First-principles data

According to DFT (PBEsol), MnPd2Li (Fm-3m) has a formation energy per atom of -0.3 eV atom⁻¹.

At the PET-OMat-S (machine-learned potential) level, HgCd5Se5Te (P3m1, trigonal) (remark: without LO-TO splitting) shows a maximum zone-center phonon frequency (no LO-TO splitting) of 180 cm^-1.

At the DFT (PBE) level, perovskite-type Rh3GdB (-1.2% [001] uniaxial strain) shows a magnetization M of 1.4 μB/atom. Experiment gives unstrained Rh3GdB (cubic perovskite, Pm-3m) a saturation moment per atom of 1.374 μB (ceramic, 2 K, isothermal magnetisation).

At the PET-OMat-S (machine-learned potential) level, Al8Cu4Y (I4/mmm, tetragonal) shows a cell volume per atom of 15 A^3/atom.

According to DFT (PBEsol), Zr3HfO8 (I-42m, tetragonal) has a lattice parameter a of 5.062 angstrom, a c-axis lattice parameter of 10.34 angstrom, a volumetric mass density of 7.272 g cm⁻³, a ⟨dNN⟩ of 2.072 angstrom, a shortest O–neighbor distance in the first coordination shell of 2.070 angstrom and a largest O–ligand distance in the first coordination shell of 2.074 angstrom.

At the DFT (PBEsol) level, CoAl2O4 (Fd-3m) (+3.6% biaxial strain in the (001) plane) shows a cell volume per atom of 10 A^3/atom.

At the DFT (PBE) level, CrP (P63/mmc) (on the lattice of CrAs) shows an electronic density of states near the Fermi level (within about 0.2 eV) of 0.615 states/eV per atom, a mean magnitude of the group velocity on the Fermi surface of 4.111 10⁵ m/s, a spin polarization ratio near the Fermi energy of 33.27 % and a max. atomic spin moment ms of 2.475 μB.

At the WC level, Ga2InScO6 (R3, rhombohedral) (remark: doubtful: it includes the strain energy of another functional's geometry) shows a formation energy per atom of -2.2 eV atom⁻¹.

According to PET-OMat-S (machine-learned potential), SnZnHgTe3 (Imm2) (remark: without LO-TO splitting) has a maximum zone-center phonon frequency (no LO-TO splitting) of 156 cm^-1.

At the PET-OMat-S (machine-learned potential) level, Bi3Sb (Pm, monoclinic) shows a cell volume per atom of 36 A^3/atom.

According to r2SCAN+D3(BJ), Mo2WNbS8 (Pmm2, orthorhombic) (-3% (010) biaxial strain, out-of-plane dimension fixed) has an electronic density of states near the Fermi level (within about 0.4 eV) of 0.221 states/eV per atom, an E_strained − E_unstrained of 31.17 meV/atom and a mean biaxial stress (tension positive) of -9.662 GPa.

At the CHGNet 0.3.0+D3(BJ) (machine-learned potential) level, Al4Te2SeS (P3m1, trigonal) (+3% (0001) biaxial strain, out-of-plane dimension fixed) (remark: without LO-TO splitting) shows a maximum zone-center phonon frequency (no LO-TO splitting) of 396 cm^-1.

According to WC, IrCoSi4 (P4/mmm) has an electronic density of states near the Fermi level (within about 0.2 eV) of 0.336 states/eV per atom.

According to DFT-LDA, Zn3Cd4MgO8 (Pm, monoclinic) (+1.2% [001] uniaxial strain) has a hole effective mass mh* harmonically averaged over directions of 0.256 m_0, an E_strained − E_unstrained of 0.447 meV/atom and an applied uniaxial stress (σ > 0 for tension) of 0.912 GPa.

According to DFT-LDA, rock-salt ScN (sheared by +3.38% between the [110] and [001] axes) has a theoretical bandgap of 0.0 eV. Experimentally, unstrained ScN (rock salt, Fm-3m) has a band gap of 1.2 eV (ARPES).

At the DFT (PBE) level, Cs2AgInBr3Cl3 (Cmcm) (remark: doubtful: it includes the strain energy of another functional's geometry) shows a total energy with respect to the Fmm2-ordered phase of 14.29 meV/atom.

At the PBE+U level, V4Tl2O9 (C2/m, monoclinic) shows a cell volume per atom of 14 A^3/atom.

At the DFT (PBE) level, Ga3Ag3Ca2 (Pm, monoclinic) (+3% (010) biaxial strain, out-of-plane dimension fixed) shows a ⟨dNN⟩ of 2.915 angstrom, a shortest Ca–neighbor distance in the first coordination shell of 3.227 angstrom and a largest Ca–ligand distance in the first coordination shell of 4.000 angstrom.

At the DFT (PBEsol) level, Cs2NaInCl6 (Fm-3m) (+0.8% biaxial strain in the (001) plane) shows a volumetric mass density of 3.499 g cm⁻³, a ⟨dNN⟩ of 2.778 angstrom, a shortest Cl–neighbor distance in the first coordination shell of 2.510 angstrom, a largest Cl–ligand distance in the first coordination shell of 2.767 angstrom and an out-of-plane strain normal to (001) of -0.401 %.

At the MACE-MPA-0 (machine-learned potential) level, Nb4Ta2C3 (C2/m, monoclinic) (ordered C2/m structure with 50% unlike-atom pairs) shows a Hill shear modulus of 98.78 GPa, a Young's modulus (Voigt–Reuss–Hill average) of 262.1 GPa, a Poisson's ratio νH in the Hill approximation of 0.327, a vL (polycrystal) of 6.146 km s⁻¹, a polycrystalline transverse sound velocity of 3.119 km s⁻¹ and a ΘD (elastic) of 432.0 K.

According to SevenNet-0 (machine-learned potential), GeSi5 (I-4m2) (-0.75% biaxial strain in the (001) plane) has an E_strained − E_unstrained of 1.047 meV/atom and a mean biaxial stress (tension positive) of -1.081 GPa.

At the DFT (PBEsol) level, V2SrP4O14 (P-1, triclinic) (-0.75% [010] uniaxial strain) shows a cell volume per atom of 12 A^3/atom.

According to MACE-MPA-0 (machine-learned potential), Ni4Fe3Mn (I4/mmm, tetragonal) (+1% [001] uniaxial strain) has a cell volume per atom of 11 A^3/atom.

According to optB88-vdW, NaSn2As2 (R-3m) has an electronic density of states near the Fermi level (within about 0.2 eV) of 0.340 states/eV per atom.

At the DFT (PBE) level, AlNbTi2C2 (P3m1, trigonal) (under 3 GPa) shows a lattice parameter a of 3.091 angstrom, a c-axis lattice parameter of 18.59 angstrom, a volumetric mass density of 5.175 g cm⁻³, a ⟨dNN⟩ of 2.241 angstrom, a shortest Al–neighbor distance in the first coordination shell of 2.846 angstrom and a largest Al–ligand distance in the first coordination shell of 3.091 angstrom.

According to DFT (PBEsol), CoIn (Pm-3m, cubic) has a volumetric mass density of 9.916 g cm⁻³, a ⟨dNN⟩ of 2.664 angstrom, a lattice parameter a of 3.076 angstrom and an average nearest-neighbor distance at the 8-coordinate In site of 2.664 angstrom.

According to DFT (PBE), Mn6Zn2BN (P4/mmm) has a formation energy per atom of -0.1 eV atom⁻¹.

At the MACE-MPA-0 (machine-learned potential) level, Ga2SrSe4 (Cccm, orthorhombic) (-1.2% (010) biaxial strain) shows a cell volume per atom of 27 A^3/atom.

According to r2SCAN meta-GGA, Zn2Fe2OF6 (Fd-3m, cubic) has a magnetization M of 0.0 μB/atom.

At the DFT (PBE) level, Ag3CsO2 (P-3m1, trigonal) (+0.8% (0001) biaxial strain) shows a theoretical bandgap of 1.4 eV.

At the DFT (PBEsol) level, NiCoB2 (Amm2, orthorhombic) shows a largest B–ligand distance in the first coordination shell of 2.130 angstrom.

According to optB88-vdW, InAgNF (P3m1, trigonal) has an electronic density of states near the Fermi level (within about 0.2 eV) of 0.494 states/eV per atom and a mean magnitude of the group velocity on the Fermi surface of 3.504 10⁵ m/s.